Simulation summary

Cs5AuO2Te (P4/mmm), uniaxial strain ∥ [001]: -1.5% by PBEsol → median photon energy hν for optical transitions 5.455 eV, energy relative to the unstrained structure 1.189 meV per atom, uniaxial stress (tension positive) -0.664 GPa
Zr3HfSe2Te6 (P2/m), ε_biax = -1.2% in the (010) plane by r²SCAN+rVV10 → average volume per atom 29.4 Å³/atom
C3ClN (P21/m), at 1.5 gigapascals by HSE06+D3 → computed band-gap energy 4.80 eV
NaMoW2Se3 (P21/m) by SevenNet-0 (machine-learned potential) → K0 34 GPa
bismuth orthoniobate (C2/c), ε_biax = +0.75% in the (010) plane by r²SCAN → computed band-gap energy 2.97 eV [measured: unstrained BiNbO4 (phase not stated): band gap 3.5 eV]
Rh6PdCu (C2) by PBEsol → average volume per atom 13.4 Å³/atom
C4H10N2O2 (Pnma), ε_biax = -0.8% in the (100) plane by rVV10 → average volume per atom 9.3 Å³/atom [measured: unstrained C4H10N2O2 (Pnma): volume 10.03 Å³/atom (293 K, diffraction)]
D022 NbPd3 (I4/mmm), +1.2% biaxial strain in the (001) plane by r²SCAN → average volume per atom 15.5 Å³/atom [measured: unstrained NbPd3 (I4/mmm): volume 14.90 Å³/atom (diffraction)]
bcc metallic silver by SCC-DFTB (tight binding) → density of states N(E) averaged over approximately EF ± 0.2 eV 0.350 states/eV per atom, mean carrier speed at the Fermi energy 11.50 10⁵ m/s
SnTiBr6 (Fm-3m) by r²SCAN → average volume per atom 40.0 Å³/atom
LaPdAl (C2/m) by PBEsol → K0 74 GPa
Zn3Hg4STe6 (R3m) by Stillinger-Weber (force field) → elastic constant C44 15.49 GPa, isotropic Poisson ratio (VRH) 0.348, polycrystalline longitudinal sound velocity 3.125 km s⁻¹, transverse acoustic velocity vT in polycrystalline form 1.510 km s⁻¹, Debye temperature from elastic wave velocities 163.1 K
MoZrCSi (R3m), at 3 gigapascals by PBEsol → density of states N(E) averaged over approximately EF ± 0.2 eV 0.434 states/eV per atom, mean carrier speed at the Fermi energy 3.308 10⁵ m/s
CrOs3 (Pmmn) by r²SCAN → lattice parameter along the a axis 4.257 Å, lattice parameter b 5.396 Å, c-axis length 4.679 Å, density 19.24 g/cm³, ⟨dNN⟩ 2.623 Å
RbLiZnTe2 (I-4m2), in the KLiZnTe2 lattice by r²SCAN → elastic constant C33 44.32 GPa, elastic constant C44 13.88 GPa, isotropic Poisson ratio (VRH) 0.264, polycrystalline longitudinal sound velocity 3.221 km s⁻¹, transverse acoustic velocity vT in polycrystalline form 1.824 km s⁻¹, Debye temperature from elastic wave velocities 197.6 K
NbMoIr2Co4 (Amm2) by PBEsol → lowest q = 0 optical phonon frequency ν_opt (minus sign if imaginary) 110.8 1/cm